## TlF in P213
r²SCAN+rVV10 results
atomic volume: 20 Å³/atom
observed: TlF (Pma2): volume = 20.52 Å³/atom (diffraction)

## HfTi2Ni9 in R3m, rhombohedral
DFT (r2SCAN) results
crystallographic density Dx: 9.41 g/cc
ΔE vs. competing phases: 15 meV/atom
cohesive energy Ec: 5.26 eV/atom
electronic density of states at the Fermi level N(EF): 0.26 per eV per atom

## NiMnO2 in R-3m, rhombohedral
r²SCAN+rVV10 results
site magnetic moment (max.): 4.11 μB
Js: 0.00 T
E(lowest non-FM order) − E(FM): -134 meV per magnetic atom

## Zn2GaSbN4 in Pmn21
r²SCAN+D4 results
atomic volume: 12 Å³/atom

## Sr2VO3Cl in P4/nmm, tetragonal
r²SCAN+U+rVV10 results
site magnetic moment (max.): 1.44 μB
Js: 0.00 T
E(lowest non-FM order) − E(FM): -7 meV per magnetic atom

## NaLuF4 in P4/mmm, tetragonal
DFT (r2SCAN) results
formation enthalpy: -3.9 eV/atom

## CaNb2O6 in Pmc21, orthorhombic
DFT (r2SCAN) results
magnetization M: 0.0 μB per atom

## KSrSb in P63/mmc
r²SCAN+rVV10 results
magnetization M: 0.0 μB per atom

## LiTbO2 in R-3m, rhombohedral
DFT (r2SCAN) results
atomic volume: 12 Å³/atom

## Ho2MgSi2 in P4/mbm
DFT (PBE) results
remark: 4f moments left out
magnetization M: 0.0 μB per atom

## Hg4SO4 in Fddd, orthorhombic, no spin
DFT (r2SCAN) results
atomic volume: 20 Å³/atom

## D022 TiAl3
the RPA on formation and cohesion (on PBEsol's orbitals) results
RPA cohesive energy: 3.89 eV/atom

## MgVO3 in Cmcm
r²SCAN+rVV10 results
calculated band gap: 1.9 eV

## NaMn4O8 in C2/m, monoclinic
DFT (r2SCAN) results
formation enthalpy: -2.0 eV/atom

## Tl4CaO3 in P3m1, trigonal
r²SCAN+rVV10 results
crystallographic density Dx: 9.26 g/cc
cohesive energy Ec: 3.85 eV/atom

## Ca2CuO3 in Immm
DFT (PBE) results
atomic volume: 13 Å³/atom
observed: volume = 12.56 Å³/atom (diffraction)